- NaPt2S3 in R-3m: PBE (remark: doubtful: it includes the strain energy of another functional's geometry) ΔEf -0.61 eV atom⁻¹
- PbS in #225, with the lattice vectors of PbSe: PET-OMAD-S (machine-learned potential) shear modulus (VRH average) 21.62 GPa, Young's modulus E in the Hill approximation 54.35 GPa, elastic constant C11 87.28 GPa, elastic constant C12 12.19 GPa, elastic constant C44 14.69 GPa, Poisson's ratio from the Hill-averaged bulk and shear moduli 0.257 [observed: unstrained PbS (Fm-3m): C12 = 29.8 GPa (300 K), C44 = 23 GPa (300 K), Poisson's ratio = 0.28 (300 K, ultrasonic pulse-echo); unstrained PbS (cubic, Fm-3m): shear modulus = 33 GPa (polycrystal, 293 K); unstrained PbS (galena, Fm-3m): Young's modulus = 83.3 GPa, C11 = 127 GPa (single crystal, 298 K)]
- SrCdRuO4 in #107: PBEsol mass per unit volume 6.771 g/cm^3, average nearest-neighbor distance 2.051 Å, cell parameter a 3.780 Å, unit-cell edge length c 12.53 Å, mean first-shell distance at the Cd site 2.193 Å
- YBiCr2O6 in R3, +1.2% biaxial strain in the (0001) plane: PBE relative change in the (0001) interplanar spacing -1.557 %
- GeSc2SeTe3 in #44, uniaxial strain ε = -1.5% along [010]: PET-OMAD-S+D3(BJ) (machine-learned potential) volume 25.1 Å³/atom
- WC-type MoN in P-6m2: PBE (remark: without LO-TO splitting) highest optical phonon frequency at Γ 481 cm⁻¹
- GeO2 in #141: SevenNet-l3i5+D3(BJ) (machine-learned potential) energy per atom referenced to the C2/c structure -17.15 meV atom⁻¹
- Y2InGaO6 in #146, P = 16 GPa: r²SCAN volume 11.8 Å³/atom